First-principles data

orthorhombic BaAg4Ga2 (No. 65)
functional: DFT (r2SCAN)
volume: 21.7 Å³/atom

orthorhombic Li2SnSe3 (No. 36)
functional: r2SCAN+rVV10
shear modulus: 12 GPa
Young's modulus: 32 GPa

tetragonal TaMo2Be2 (No. 127)
functional: the Boltzmann equation for a metal (r2SCAN, scaled by Ziman's formula, with PBEsol's spin-orbit correction)
phonon contribution to the resistivity at 77 K from Ziman's formula with the r2SCAN functional and any spin-orbit coupling (SOC) correction: 1.36 μΩ-cm

trigonal VFe3Al2 (No. 164), double counting: fixed, bands: r2scan, kelvin: 600
functional: r2SCAN+DMFT at 600 K with a fixed double counting
relative resistivity variation (assumed scattering rate 1/τ → 0.1/τ): 74 %

tetragonal Ti4Al5 (No. 139)
functional: linear response in r2SCAN
electron-phonon coupling constant λ: 0.55

MoGeAs (C2/m), (20-1) surface
functional: DFT (r2SCAN)
surface energy σ: 1.18 J m-2

MoO(PO4) (Cc)
functional: r2SCAN+U, with HSE06's ε∞
total (electronic + ionic) dielectric constant: 8.6

orthorhombic Zn2GaO2N (No. 36)
functional: DFT (r2SCAN)
formation energy from the elements: -1.29 eV/atom

tetragonal Hg2PbSiP4 (No. 82)
functional: DFT (r2SCAN)
formation energy from the elements: 0.03 eV/atom

orthorhombic Na3CuO2 (No. 72)
functional: DFT (r2SCAN)
formation energy from the elements: -1.23 eV/atom

alpha-Sr2V2O7 (P-1)
functional: DFT (r2SCAN)
density ρ: 4.04 g/cm^3
decomposition energy (negative if stable): -33 meV/atom
cohesive energy of the solid: 6.02 eV/atom

orthorhombic GeS2 (No. 43), temperature: 300, mass of: S, mass: 79.0
functional: Boltzmann equation in r2SCAN, with S's mass set to 79
relative coherence contribution to the lattice thermal conductivity at 300 K (BTE, r2SCAN, one element's mass changed): 19.00 %
Γ_4ph/Γ_total of heat-carrying phonons at 300 K (r2SCAN, BTE, mass of one element changed): 33.0 %
phonon MFP at 50% κ_L accumulation at 300 K from the r2SCAN BTE with the atomic mass of one element modified: 6.5 nm
r2SCAN phonon thermal conductivity in the a direction at 300 K from Boltzmann transport theory with one element's mass artificially altered: 1.00 W/mK
r2SCAN lattice thermal conductivity κ_lat in the b direction at 300 K from the Boltzmann transport equation with one element's mass altered: 0.77 W/mK
r²SCAN Boltzmann transport lattice thermal conductivity κ_lat along c at 300 K with an artificial mass for one element: 0.45 W/mK

monoclinic Tl3Ca4O9 (No. 12)
functional: DFT (r2SCAN)
B_0: 112 GPa

cubic Ti4Zn2O (No. 227)
functional: DFT (r2SCAN)
B_0: 151 GPa

orthorhombic Cu7Ag (No. 47)
functional: isotropic Eliashberg theory in r2SCAN
isotropic Migdal–Eliashberg critical temperature: 0.0 K

triclinic Bi4Ta2O11 (No. 2)
functional: r2SCAN+rVV10
magnetic moment: 0.00 Bohr magnetons per atom

NaPt3Ga2 (P6/mmm), (10-10) surface
functional: DFT (r2SCAN)
surface energy σ: 1.28 J m-2

monoclinic Sc3Se4 (No. 12)
functional: r2SCAN+rVV10
magnetic moment: 0.00 Bohr magnetons per atom

Sc5Ge3 (P63/mcm)
functional: phonons alone in PBEsol, at 300 K
electron λ_mfp(300 K): 4.2 nm

rhombohedral Ra2CuO2Cl (No. 166)
functional: r2SCAN+U+rVV10
theoretical VBM–CBM gap: 2.57 eV

foordite (SnNb2O6)
functional: r2SCANh
high-frequency relative permittivity: 5.82
wavenumber of the lowest optical phonon at the Γ point: 42 cm-1
highest zone-centre phonon wavenumber with the longitudinal-optical (LO) correction: 921 cm-1

cubic Ru3Si7 (No. 229)
functional: DFT (PBEsol)
formation energy from the elements: -0.45 eV/atom

orthorhombic ZnZr6N4 (No. 63)
functional: DFT (r2SCAN)
intrinsic coherence length ξ_0 from r²SCAN: 522 nm
intrinsic London penetration depth calculated with r²SCAN: 74 nm
r2SCAN-calculated λ × mean-squared phonon energy: 518 meV²
Allen–Dynes logarithmic average frequency: 26.1 meV

orthorhombic Y2CrSbO7(011) surface (No. 74)
functional: DFT (r2SCAN)
remark: may be polar
surface energy σ: 1.30 J m-2

monoclinic Sc2Ti2O7(20-1) surface (No. 15)
functional: DFT (r2SCAN)
surface energy σ: 1.02 J m-2

monoclinic Y6RuSe5 (No. 12)
functional: hybrid DFT (HSE06)
maximum local moment m_max: 0.17 Bohr magnetons
magnetization: 0.08 T

La3NbO7 (Cmcm)
functional: hybrid DFT (HSE06)
volume: 14.9 Å³/atom
expt.: volume 15.01 Å³/atom (diffraction)

hexagonal Zr5CSb3(0001) surface (No. 193)
functional: DFT (r2SCAN)
surface energy σ: 1.30 J m-2

cubic Tl2B12H12 (No. 202)
functional: r2SCAN+rVV10
shear modulus: 6 GPa
Young's modulus: 16 GPa

Ga2Se2S (Imm2)
functional: rev-vdW-DF2
density ρ: 4.54 g/cm^3
decomposition energy (negative if stable): 7 meV/atom

cubic ordered Mg0.75Zn0.25Te (No. 215)
functional: r2SCAN+rVV10
κ_lat along the a axis at 300 K from the phonon Boltzmann equation in r2SCAN: 11.02 W/mK
lattice thermal cond. κ_latt ∥ b (T = 300 K, r2SCAN, Boltzmann eq.): 11.02 W/mK
c-axis κ_lat at 300 K from first-principles Boltzmann transport (r²SCAN): 11.02 W/mK
MFP below which phonons contribute 50% of κ_lat at 300 K (r²SCAN, BTE): 189.9 nm
isotropic average of the lattice thermal conductivity tensor at 300 K without isotopic disorder (phonon Boltzmann equation, r2SCAN meta-GGA): 11.45 W/mK
four-phonon contribution to the total scattering rate of heat-carrying phonons at 300 K (BTE, r2SCAN): 19.0 %

YScN2 (R-3m)
functional: r2SCANh
remark: without LO-TO splitting
ω_max(Γ): 615 cm-1